Task: estimate the DFT (r2SCAN) result for Cr4GaB4 (Pmmm).
Answer: mean atomic volume 9.2 Å3/atom

Task: estimate the r²SCAN+rVV10 result for tetragonal K5Ir8B8 (I4/mmm, No. 139).
Answer: mean atomic volume 20.1 Å3/atom

Task: estimate the hybrid DFT (HSE06) result for LuV2O6 (C2/m).
Answer: mean atomic volume 11.9 Å3/atom

Q: What does r²SCAN+rVV10 give for chalcopyrite ZnSnP2 (I-42d, No. 122)?
A: The mean atomic volume is 22.4 Å3/atom.

Task: estimate the DFT (r2SCAN) result for TbNi3B2 (P6/mmm).
Answer: mean atomic volume 11.1 Å3/atom

Q: What does r²SCAN+rVV10 give for triclinic GdPd15Se31Cl (P1, No. 1)?
A: The mean atomic volume is 22.3 Å3/atom.

Q: What does r²SCAN+rVV10 give for monoclinic CsRbSiTe3 (C2/m, No. 12)?
A: The mean atomic volume is 41.9 Å3/atom.

Task: estimate the r²SCAN+rVV10 result for monoclinic Ag2GeS3 (Cc, No. 9).
Answer: mean atomic volume 21.0 Å3/atom
As measured, Ag2GeS3 (Cmc21) has a volume of 22.06 Å³/atom (diffraction).

Q: What does DFT (r2SCAN) give for monoclinic Ag8Ir8O27 (Pm, No. 6)?
A: The mean atomic volume is 11.9 Å3/atom.

Task: estimate the DFT (r2SCAN) result for orthorhombic Pt3Ag2 (Cmcm, No. 63).
Answer: mean atomic volume 16.0 Å3/atom

Q: What does DFT (r2SCAN) give for orthorhombic Rb4BaLa2ThO8 (Cmce, No. 64)?
A: The mean atomic volume is 20.2 Å3/atom.

Task: estimate the DFT (r2SCAN) result for Sr6Mg13Sb13 (P-3).
Answer: mean atomic volume 30.8 Å3/atom

Task: estimate the r²SCAN+rVV10 result for monoclinic RbNaTeO3 (P2_1/c, No. 14).
Answer: mean atomic volume 17.9 Å3/atom

Q: What does r²SCAN+rVV10 give for ThHfO4 (C2/c)?
A: The mean atomic volume is 13.4 Å3/atom.

Q: What does DFT (r2SCAN) give for orthorhombic VSb (Cmcm, No. 63)?
A: The mean atomic volume is 21.1 Å3/atom.

Task: estimate the DFT (r2SCAN) result for FePt (Pmma).
Answer: mean atomic volume 14.0 Å3/atom
In the lab, FePt (P4/mmm) shows a volume of 13.70 Å³/atom (diffraction).

Task: estimate the DFT (r2SCAN) result for Ni8Cu3Ga4Sn2Ge2 (Pm).
Answer: mean atomic volume 13.8 Å3/atom

Task: estimate the r²SCAN+rVV10 result for hexagonal LuNb4Se8 (P6_3/mmc, No. 194).
Answer: mean atomic volume 22.3 Å3/atom

Q: What does DFT (r2SCAN) give for Ba2CaRuO6 (Fm-3m)?
A: The mean atomic volume is 14.5 Å3/atom.

Task: estimate the r²SCAN+rVV10 result for monoclinic AsTeSe (C2/m, No. 12).
Answer: mean atomic volume 28.2 Å3/atom

Task: estimate the DFT (r2SCAN) result for cubic Hf27Os26Cu (Pm-3m, No. 221) (no spin).
Answer: mean atomic volume 17.1 Å3/atom

Task: estimate the DFT (r2SCAN) result for orthorhombic Tb6InSi2 (Immm, No. 71).
Answer: mean atomic volume 26.6 Å3/atom

Q: What does r²SCAN+rVV10 give for monoclinic Cd2Al6Te11 (C2, No. 5)?
A: The mean atomic volume is 32.3 Å3/atom.

Task: estimate the DFT (r2SCAN) result for Pr4NiSb4 (P-4m2).
Answer: mean atomic volume 30.2 Å3/atom

Task: estimate the HSEsol result for triclinic ordered AgSn0.25Ge0.75PH3I2Br (P1, No. 1).
Answer: mean atomic volume 24.8 Å3/atom

Q: What does DFT (r2SCAN) give for trigonal Co8Ir15Zn9 (P3m1, No. 156)?
A: The mean atomic volume is 13.3 Å3/atom.

Task: estimate the DFT (r2SCAN) result for tetragonal AlTaO4 (I4_1md, No. 109).
Answer: mean atomic volume 10.3 Å3/atom
In experiments on AlTaO4 (C2/m), the volume is 11.73 Å³/atom (diffraction).

Task: estimate the r²SCAN+rVV10 result for triclinic MgRu3Os3Al2Si7 (P-1, No. 2).
Answer: mean atomic volume 14.0 Å3/atom

Q: What does DFT (r2SCAN) give for orthorhombic BaY3Pt4 (Pmmn, No. 59)?
A: The mean atomic volume is 24.1 Å3/atom.

Q: What does DFT (r2SCAN) give for hexagonal CsZr2N3 (P6_3/mmc, No. 194)?
A: The mean atomic volume is 15.6 Å3/atom.

Task: estimate the DFT (r2SCAN) result for monoclinic MgScHf3TiTa2N10 (Cm, No. 8).
Answer: mean atomic volume 11.2 Å3/atom

Task: estimate the DFT (r2SCAN) result for rhombohedral Pd3S8 (R-3, No. 148).
Answer: mean atomic volume 18.3 Å3/atom